Simulation summary

Al1 As1 Ga3 N2 Sb1 [Pmm2] was studied in DFT-HSE06, where its density of electronic states g(E) within roughly 0.4 eV on either side of the Fermi level equals 0.111 states/eV per atom and its highest Γ-point phonon frequency of the simulation cell equals 510.6 cm^-1. Al8P5Sb3 [Pm] (+2.25% biaxial strain in the (010) plane, other dimensions held) was studied in DFT-HSE06 (remark: without LO-TO splitting), where its maximum zone-center phonon frequency (no LO-TO splitting) equals 431 cm^-1. Hg5 S2 Te4 Zn1 [P3m1] was studied in Stillinger-Weber (force field), where its isotropic shear modulus μ (Hill approximation) equals 16.80 GPa, its E_Hill equals 45.34 GPa, its elastic modulus C11 equals 72.03 GPa, its elastic modulus C12 equals 38.39 GPa, its elastic modulus C13 equals 37.23 GPa and its elastic modulus C33 equals 81.37 GPa. Within MACE-MPA-0 (machine-learned potential), Ag1 Cu3 [I4/mmm] is found to have a lowest Γ-point phonon frequency excluding acoustic modes (imaginary reported as negative) of 110.8 cm^-1. rutile tin(IV) oxide [P42/mnm] (+2% biaxial strain in the (100) plane) was studied in M08-SO, where its theoretical smallest direct gap equals 5.899 eV. When unstrained SnO2 (rutile, P42/mnm) is measured, the band gap is 3.5 eV. Hg1 Mo1 Ru1 [I4mm] was studied in OFR2, where its density of electronic states g(E) within roughly 0.2 eV on either side of the Fermi level equals 0.762 states/eV per atom and its Fermi-surface average of vF equals 4.067 10⁵ m/s. Nb3FeRh2 [P4/mmm] was studied in DFT-r2SCAN (remark: doubtful), where its elastic modulus C44 equals 58.56 GPa, its ν_VRH equals 0.383, its aggregate compressional wave velocity VP equals 5.369 km/s, its isotropic aggregate VS equals 2.341 km/s and its Debye characteristic temperature from elastic data equals 316.7 K. Within DFT-HSE06, ordered Sn0.25Ge0.25Si0.5O2 [C2/m] is found to have a theoretical smallest direct gap of 4.642 eV. Within evGW@r2SCAN, ordered Cs0.5Rb0.5Sr0.5Ca0.5As [Pmm2] is found to have a theoretical bandgap of 2.22 eV. Within EV93, Ni2AgCuIn2 [P3m1] (-3% biaxial strain in the (11-20) plane, other dimensions held) is found to have a density of electronic states g(E) within roughly 0.2 eV on either side of the Fermi level of 0.445 states/eV per atom. Ag1 Ga6 Pt1 [P-6m2] was studied in DFT-PBEsol, where its density of electronic states g(E) within roughly 0.2 eV on either side of the Fermi level equals 0.362 states/eV per atom. HfGe2 (hafnium digermanide) [Cmcm] (+1% uniaxial strain along [001]) was studied in mTASK, where its theoretical bandgap equals 0.00 eV. Experiment gives unstrained HfGe2 (Cmcm) a band gap of 0 eV (a metal, no gap). Within PET-MAD-S 1.6 (machine-learned potential), CuO (copper monoxide) [P42/mmc] (-2.4% uniaxial strain along [100]) is found to have a lowest Γ-point phonon frequency excluding acoustic modes (imaginary reported as negative) of 167.1 cm^-1. Within rev-vdW-DF2, RbAlPH [P63mc] (+3% biaxial strain in the (0001) plane, other dimensions held) is found to have an elastic strain energy of 13.59 meV per atom and a half-trace of the in-plane stress tensor (compression negative) of 3.113 GPa. Within DFT-r2SCAN, VGe2 (vanadium digermanide) [P6222] (remark: without LO-TO splitting) is found to have a maximum zone-center phonon frequency (no LO-TO splitting) of 283 cm^-1. Within DFT (LDA), H3 I1 Si1 [Pmn21] (at 3 GPa) is found to have a lowest Γ-point phonon frequency excluding acoustic modes (imaginary reported as negative) of 64.01 cm^-1. FePd (iron palladium) [I41/amd] (+1% biaxial strain in the (001) plane) was studied in DFT-r2SCAN, where its net spin moment equals 1.76 μB/atom. In the lab, unstrained FePd (alloy, Fm-3m) shows a saturation moment per atom of 1.685 μB (magnetic induction). Within DFT-r2SCAN, ordered Hf0.5Zr0.5V5 [C2/m] (+1.6% biaxial strain in the (001) plane) is found to have a density of electronic states g(E) within roughly 0.4 eV on either side of the Fermi level of 1.556 states/eV per atom and a half-trace of the in-plane stress tensor (compression negative) of 2.388 GPa. Within HISS, D022 VPd3 (+2% biaxial strain in the (001) plane, other dimensions held) is found to have a net spin moment of 0.68 μB/atom. Within PBEsol+DMFT, ordered Ti0.5Zr0.5S2 [Cm] is found to have a largest screened d-shell local moment in the paramagnetic phase of 0.047 μB and a maximum short-time (τ = 0) d-shell moment of 1.416 μB. Within CHGNet 0.3.0 (machine-learned potential), ordered Cd0.25Zn0.75Se [P-4m2] (+1.5% biaxial strain in the (110) plane) is found to have an elastic strain energy of 1.318 meV per atom and a half-trace of the in-plane stress tensor (compression negative) of 0.486 GPa. Within DFT (LDA), Ga2 Mn1 Pt3 [P-3m1] (remark: not the ground state) is found to have a mean atomic volume of 14.2 A^3/atom. Fe4 Sc1 Ti1 [F-43m] was studied in AM05 (remark: doubtful), where its net spin moment equals 0.91 μB/atom. ordered GeS0.8Te0.2 [I-4m2] was studied in SCAN+rVV10, where its density of electronic states g(E) within roughly 0.2 eV on either side of the Fermi level equals 0.350 states/eV per atom. Se1 Sn1 Te1 [P-3m1] (on the lattice of TiSeTe) was studied in BEEF-vdW, where its lowest Γ-point phonon frequency excluding acoustic modes (imaginary reported as negative) equals 22.74 cm^-1. Within DFT (LDA), Al3 As2 B2 P3 [R3m] is found to have an E_form of -0.20 eV per atom. Within r2SCAN+rVV10, YAu2 [I4/mmm] is found to have a density of electronic states g(E) within roughly 0.2 eV on either side of the Fermi level of 0.342 states/eV per atom and a Fermi-surface average of vF of 6.909 10⁵ m/s. Bi2 Hg1 In1 P2 [Pm] was studied in DFT-PBEsol, where its lowest Γ-point phonon frequency excluding acoustic modes (imaginary reported as negative) equals 47.50 cm^-1. Within PET-OMAD-S (machine-learned potential), Ag4 In1 La2 Zn3 [Amm2] (remark: doubtful: it relaxed to a cell whose proportions differ from the given one's by over 8%) is found to have a highest Γ-point phonon frequency of the simulation cell of 215.2 cm^-1 and an enthalpy of mixing ΔH_mix from the I4/mmm end members LaAg2Zn2 and LaAg2In2 of -2.583 meV per atom. Within rMS-RPBEl, Al2 Hf6 Pt1 [P-62m] (-3% biaxial strain in the (11-20) plane) is found to have a density of electronic states g(E) within roughly 0.2 eV on either side of the Fermi level of 0.811 states/eV per atom, an elastic strain energy of 26.35 meV per atom and a half-trace of the in-plane stress tensor (compression negative) of -7.169 GPa. Within DFT-PBEsol, Ca1 Li2 O1 S1 [P4/mmm] is found to have an elastic modulus C13 of 27.94 GPa, an elastic modulus C33 of 146.0 GPa, an elastic modulus C44 of 44.11 GPa, a ν_VRH of 0.206, an aggregate compressional wave velocity VP of 7.610 km/s and an isotropic aggregate VS of 4.631 km/s. Within DFT-r2SCAN, rock-salt lanthanum monophosphide is found to have a lattice parameter a of 6.066 Å, a crystallographic density Dx of 5.056 g/cc, an average nearest-neighbour interatomic distance of 3.033 Å and a mean bond length at the La site for 6-fold coordination of 3.033 Å. Experimentally, LaP (Fm-3m) has a = 6.025 Å (X-ray diffraction) and a density of 5.18 g/cm³ (cubic, theoretical density).